Computed values

Sn2PAs (R3m) by M06-HF => computed bandgap energy 5.37 eV
GaAl$_{3}$As$_{2}$Sb$_{2}$ (P3m1) by r²SCAN (remark: doubtful: differences from other cells or methods may come from unequal k-meshes, smearings or other settings; without LO-TO splitting) => ω$_{max}$(Γ) 371 cm-1
Cd2ZnSeSTe (C2) by WC (remark: doubtful: it includes the strain energy of another functional's geometry) => heat of formation -0.52 eV per atom
W$_{2}$Ti$_{2}$Si$_{3}$Ge (Pm) by HSE => density of states N(E) averaged over approximately E$_{F}$ ± 0.2 eV 0.404 states/eV per atom
MgTi$_{2}$Rh$_{3}$ (P4/mmm) by r²SCAN => volume 14.8 Å³ per atom
Mg$_{2}$CdZnS$_{4}$ (P3m1) by GGA-PBEsol => heat of formation -1.06 eV per atom
Pd$_{4}$AuIn (C2/m), at 12 gigapascals by GGA-PBEsol => lowest optical-branch frequency at the BZ center (negative for an imaginary mode) 112.1 cm-1
Ti$_{2}$TaGe (Fm-3m) by MACE-MPA-0 (machine-learned potential) => incompressibility 191 GPa
ruthenium aluminide (RuAl) (P4$_{2}$/mmc) by WC => density of states N(E) averaged over approximately E$_{F}$ ± 0.2 eV 1.079 states/eV per atom
α-lead dioxide (Pbcn) by GGA-PBEsol => volume 13.7 Å³ per atom; vs observed: volume 13.49 Å³/atom (diffraction)
chalcopyrite CdSiSb$_{2}$ by r²SCAN => Θ$_{D}$ (elastic) 236.5 K
Ge6SSeTe4 (P3m1) by r²SCAN+rVV10 => heat of formation -0.08 eV per atom
RbCsHg$_{2}$As$_{2}$ (P-3m1) by GGA-PBEsol => Voigt–Reuss–Hill shear modulus 16.41 GPa, Hill Young's modulus E$_{H}$ 41.33 GPa, elastic stiffness constant C$_{11}$ 74.64 GPa, elastic stiffness constant C$_{12}$ 33.41 GPa, elastic stiffness constant C$_{13}$ 9.53 GPa, elastic stiffness constant C$_{33}$ 33.76 GPa
NbGa (Cmcm) by PET-OMat-S (machine-learned potential) => heat of formation -0.32 eV per atom
BaCu$_{2}$SiS$_{4}$ (I-42m), at the lattice parameters of SrCu$_{2}$SiS$_{4}$ by GGA-PBEsol (remark: doubtful) => ε(0) 10.7
half-Heusler HfPtGe (F-43m) by PET-OMat-S (machine-learned potential) => Voigt–Reuss–Hill shear modulus 57.34 GPa, Hill Young's modulus E$_{H}$ 152.5 GPa, elastic stiffness constant C$_{11}$ 204.1 GPa, elastic stiffness constant C$_{12}$ 121.9 GPa, elastic stiffness constant C$_{44}$ 71.70 GPa, VRH Poisson's ratio 0.330